Calculated properties

When GaAlN2 [R-3m] is calculated with r2SCAN, the average volume per atom is 9 Å³ per atom. When alpha-Cs3Sb2Cl9 [P321] (at 6 GPa) is calculated with revPBE+D3(BJ), the hole eff. mass (directional harmonic avg.) is 0.819 m0. When GaBNP [No. 156] (at 15 GPa) is calculated with r2SCAN (remark: without LO-TO splitting), the top zone-centre optical mode is 946 cm^-1. Experiment gives CdS (P63mc) a bulk modulus of 62 GPa. When zinc-blende CdS [F-43m] is calculated with PET-OMat-S (machine-learned potential), the incompressibility is 54 GPa. When YScAlN3 [No. 12] is calculated with PBE, the calculated Eg (direct) is 1.155 eV. When a 2D sheet of TiSnS4 is calculated with HSE06, the ionization potential (IP) is 6.9 eV. When AgCu7O4 [No. 166] (-4.5% uniaxial strain along [1-100]) is calculated with PBEsol, the calculated band gap is 0.2 eV. We ran HSE06 on a 2D sheet of SnGa2Te4 and found that its calculated band gap is 0.0 eV. When ZrTi3O8 [No. 8] (-3% biaxial strain in the (100) plane) is calculated with GFN1-xTB (tight binding) (remark: doubtful), the average electron effective mass is 2.37 m0. When HfSSe [No. 164] (at 4 GPa) is calculated with PET-OMat-S+D3(BJ) (machine-learned potential), the min. optical phonon freq. at Γ (imag. as negative) is 36.63 cm^-1. We ran r2SCAN+D3(BJ) on InGaTe2 [No. 187] and found that its calculated band gap is 0.8 eV. In experiments on unstrained Nd2NiO4 (I4/mmm), the volume is 12.96 Å³/atom (diffraction). When Nd2NiO4 [No. 139] (-1% biaxial strain in the (110) plane) is calculated with rigid-ion Morse (force field), the average volume per atom is 14 Å³ per atom. In experiments on unstrained BeO (wurtzite, P63mc), the band gap is 10.6 eV. When wurtzite BeO (+3% uniaxial strain along [11-20], other dimensions held) is calculated with PBE, the calculated Eg (direct) is 7.121 eV. When ZrTaC2 [No. 166] is calculated with revPBE, the average volume per atom is 12 Å³ per atom. We ran PBE on NbWV2O8 [No. 35] (+2.4% biaxial strain in the (100) plane, other dimensions held) and found that its total magnetic moment per atom is 0.4 μB/atom. We ran PBE on A15 Nb3Al [No. 223] (+1% uniaxial strain along [110]) (remark: doubtful: the cells may differ in a second way, such as a distortion that only some of them made, so their differences needn't come from the stated change) and found that its average volume per atom is 18 Å³ per atom.